Simulation summary

Sn3TiS2Se3 (P3m1) by optB88-vdW -> atomic volume 25.5 Å^3/atom
HfRu2B2 (I4/mmm), at 4 GPa by r2SCAN+SOC -> atomic volume 11.8 Å^3/atom
Pb$_{2}$AlNbO$_{6}$ (Fm$\bar{3}$m) by SevenNet-l3i5 (machine-learned potential) -> atomic volume 12.5 Å^3/atom
YScO2 (R-3m) by MACE-MPA-0 (machine-learned potential) -> atomic volume 17.3 Å^3/atom
BaAg$_{2}$SiS$_{2}$Te$_{2}$ (C2), under biaxial strain of +0.8% in the (001) plane by DFT (PBEsol) -> atomic volume 26.3 Å^3/atom
Fr2LaInI6 (Fm-3m) by HSE06 hybrid DFT -> atomic volume 55.2 Å^3/atom
ordered In$_{0.5}$Ga$_{0.5}$S (P3m1) by HSE06+D3(BJ) -> atomic volume 23.0 Å^3/atom
Na$_{2}$LiAs (P6$_{3}$/mmc) by PET-MAD-S 1.6+D3(BJ) (machine-learned potential) -> atomic volume 20.8 Å^3/atom
TiSiO$_{4}$ (Pmc2$_{1}$) by DFT (PBEsol) -> atomic volume 13.8 Å^3/atom
Y$_{2}$PdAuAl$_{4}$ (Amm2) by r2SCAN meta-GGA -> atomic volume 19.1 Å^3/atom
CuAu3In8 (Pm-3m) by PET-OMAD-S (machine-learned potential) -> atomic volume 22.6 Å^3/atom
GaTaO$_{4}$ (F$\bar{4}$3m) by r2SCAN meta-GGA -> atomic volume 25.0 Å^3/atom
InAl3AsSb3 (Cm), +2% biaxial strain in the (001) plane by HSE06 hybrid DFT -> atomic volume 29.6 Å^3/atom
Pd$_{3}$In (Pm$\bar{3}$m), -0.8% uniaxial strain parallel to [110] by r2SCAN meta-GGA -> atomic volume 16.0 Å^3/atom
ordered CdS$_{0.5}$Te$_{0.5}$ (P3m1) by DFT-LDA -> atomic volume 28.3 Å^3/atom
Mg$_{2}$YIr$_{2}$ (I4/mmm) by r2SCAN meta-GGA -> atomic volume 19.5 Å^3/atom
Cd$_{5}$SSe$_{3}$Te (R3m), +2.4% uniaxial strain parallel to [11$\bar{2}$0] by PBE0+SOC -> atomic volume 29.6 Å^3/atom
V$_{3}$Si$_{5}$Ge (C2) by MACE-MPA-0 (machine-learned potential) -> atomic volume 12.9 Å^3/atom
Ga$_{2}$O$_{3}$ (Pbcn), under biaxial strain of +0.5% in the (010) plane by MACE-MPA-0 (machine-learned potential) -> atomic volume 9.8 Å^3/atom [measured: unstrained Ga2O3 (C2/m): volume 10.44 Å³/atom (273 K, diffraction)]
GdCoSi3 (Fmm2) by HSE06 hybrid DFT -> atomic volume 15.5 Å^3/atom
CrPb$_{2}$ (I4/mmm) by DFT (PBEsol) (remark: not the ground state) -> atomic volume 24.5 Å^3/atom
Sc$_{3}$Ru$_{2}$In$_{3}$ (P$\bar{6}$2m) by r2SCAN meta-GGA -> atomic volume 19.7 Å^3/atom
Mn3GaN (P4/mmm) by r2SCAN meta-GGA (remark: not the ground state) -> atomic volume 12.5 Å^3/atom [measured: Mn3GaN (Pm-3m): volume 11.85 Å³/atom (diffraction)]
Ge4S7O (P1) by r2SCAN+rVV10 -> atomic volume 22.3 Å^3/atom
LaPtAs (I4$_{1}$md), under biaxial strain of +3% in the (110) plane by DFT (PBEsol) -> atomic volume 22.8 Å^3/atom
ScAl$_{2}$N$_{3}$ (I$\bar{4}$m2), at p = 5 GPa by WC -> atomic volume 11.4 Å^3/atom
kotulskite (PdTe) by r2SCAN+rVV10 -> atomic volume 21.5 Å^3/atom [measured: volume 21.17 Å³/atom (diffraction)]
LiAg$_{2}$NbS$_{4}$ (P$\bar{4}$2m) by optB88-vdW -> atomic volume 27.6 Å^3/atom
AgAlSe$_{2}$ (P$\bar{4}$m2), under biaxial strain of -1.5% in the (001) plane by r2SCAN meta-GGA -> atomic volume 24.2 Å^3/atom [measured: unstrained AgAlSe2 (I-42d): volume 23.83 Å³/atom (diffraction)]
Ag$_{2}$PbSnCl$_{6}$ (R3) by TM (remark: doubtful: it relaxed to a cell whose proportions differ from the given one's by over 8%) -> atomic volume 26.3 Å^3/atom
CaPd$_{2}$PAs (I4mm) by DFT (PBEsol) -> atomic volume 17.4 Å^3/atom
HfPt2Au (I4/mmm), +0.5% biaxial strain in the (001) plane by PET-MAD-S 1.6 (machine-learned potential) -> atomic volume 16.8 Å^3/atom